Computed values

We ran PBEsol on the (100) surface of CoPtNi (P4/nmm) (3.9 Å film) and found that its magnetic moment is 0.99 μB/atom. When the (100) face of PdCo (#59) (thickness t = 5.3 Å) is calculated with optB88-vdW, the magnetic moment is 1.10 μB/atom. When the (010) face of NiFeB (#46) (thickness t = 7.5 Å) is calculated with vdW-DF-cx, the magnetic moment is 0.82 μB/atom. We ran r2SCAN on the (110) face of Heusler Ni$_{2}$MnSb (#225) (thickness t = 6.3 Å) and found that its magnetic moment is 1.17 μB/atom. When the (110) face of NiPt$_{2}$Co (#47) (thickness t = 8.6 Å) is calculated with PW91, the magnetic moment is 0.85 μB/atom. When Ga$_{4}$Eu (#139) is calculated with r2SCAN, the magnetic moment is 1.38 μB/atom. In the lab, it shows a saturation moment per atom of 1.4 μB (BaAl4-type tetragonal, single crystal, in a saturating field, 2 K, isothermal magnetisation). We ran LDA on NiCoFe (#156) and found that its magnetic moment is 1.48 μB/atom. In experiments on Fe0.3333Co0.3333Ni0.3333 (alloy, Fm-3m), the saturation moment per atom is 1.7 μB (5 K, SQUID magnetometry). When a (110) film of Co2Pd (about 7 Å thick ({100} on the underlying cubic axes), with Ag for the outermost Pd) is calculated with rVV10, the magnetic moment is 1.21 μB/atom.